First-principles data

- InGa3N4 [P-43m]: PBE0 computed direct gap Eg,dir 2.565 eV [expt.: In0.25Ga0.75N (alloy, wurtzite, P63mc): band gap = 2.71 eV (film, spectroscopic ellipsometry)]